DFT results

crystal, space group, system, functional, cell volume per atom [A^3/atom], measured
ScBAs2, Amm2, -, SevenNet-0 (machine-learned potential), 18.2, -
coloradoite (mercury telluride), -, -, r²SCAN+D3(BJ), 34.9, volume 33.70 Å³/atom (diffraction)
MgZnSnGeO6, R3, -, MACE-MPA-0+D3(BJ) (machine-learned potential), 10.8, -
Li5PS4Cl2, Amm2, "(001) biaxial strain, ε = -0.5%", PBE, 18.9, -
MnNiP, P-62m, "(11-20) biaxial strain, ε = +1.6%", PBEsol, 11.1, -
SnPb2CGe2, I-4m2, -, PBEsol, 26.0, -
LiPd7, Fm-3m, -, PBE, 15.1, -
InGaAlP3, Cm, -1% uniaxial deformation along [010], PBEsol, 21.7, -
GeSi2O6, C222, "(010) biaxial strain, ε = -1.6%", PBEsol, 14.7, -
InGa2AlO6, Cm, -, SevenNet-l3i5 (machine-learned potential), 11.5, -
AlIn, P4/mmm, +3% uniaxial deformation along [001], PBE, 22.3, -
silica (SiO2), Cm, -, PBE, 19.3, "volume 18.43 Å³/atom (298 K, diffraction)"
Pb4S3Te, P-1, -, LDA, 27.1, -
BaPbHf2O6, P4/mmm, -, PBEsol, 14.2, -
inverse perovskite Ba3PbO, -, -, rSCAN, 33.5, volume 32.54 Å³/atom (diffraction)
RhPtCu6, P-6m2, -, PBEsol, 12.2, -